crystal & symmetry & lab value & functional & cell volume per atom [Å^3/atom] \\
\hline
tetragonal Mo2 Ta1 W2 & I4/mmm & - & DFT (PBE) & 16 \\
tetragonal Ag1 In4 Ni1 & I422 & - & DFT (PBE) & 21 \\
tetragonal La1 Ni2 P2 & I4/mmm & volume 15.47 Å³/atom (diffraction) & DFT (PBE) & 16 \\
rhombohedral ordered Mg$_{0.5}$Zn$_{0.5}$Se & R3m & - & DFT-LDA & 23 \\
cubic ordered Rb$_{0.75}$Na$_{0.25}$ & Fm$\bar{3}$m & - & PET-OMat-S (machine-learned potential) & 75 \\
monoclinic Cu1 Ni5 & Cm & - & DFT (PBE) & 11 \\
orthorhombic niobium diboride & Cmmm & - & PET-OMat-S (machine-learned potential) & 9 \\
tetragonal ordered Sn$_{0.25}$Si$_{0.25}$Ge$_{0.5}$ & I$\bar{4}$2d & - & DFT-LDA & 24 \\
cubic Ga3 Ti1 & Pm$\bar{3}$m & Ga3 Ti1 (I4/mmm): volume 15.67 Å³/atom (diffraction) & DFT (r2SCAN) & 15 \\
Pb2Bi2Te5 & Cm & - & DFT (PBEsol) & 35 \\
cubic ordered Mg$_{0.25}$Cd$_{0.75}$O & Pm$\bar{3}$m & - & MACE-MPA-0 (machine-learned potential) & 13 \\
2H delafossite silver aluminate & - & volume 11.09 Å³/atom (diffraction) & DFT (PBEsol) & 11 \\
monoclinic ordered Cs$_2$Hf$_{0.5}$Zr$_{0.5}$I$_4$Br$_2$ & C2/m & - & PET-OMat-S+D3(BJ) (machine-learned potential) & 41 \\
B2 CoFe & - & volume 11.66 Å³/atom (diffraction) & DFT (PBE) & 11 \\
beta-silicon nitride & P6$_3$/m & volume 10.42 Å³/atom (diffraction) & DFT (PBEsol) & 10 \\
triclinic vanadyl arsenate & P$\bar{1}$ & VAsO5 (P21/c): volume 11.92 Å³/atom (298 K, diffraction) & PBE+D3(BJ) & 15 \\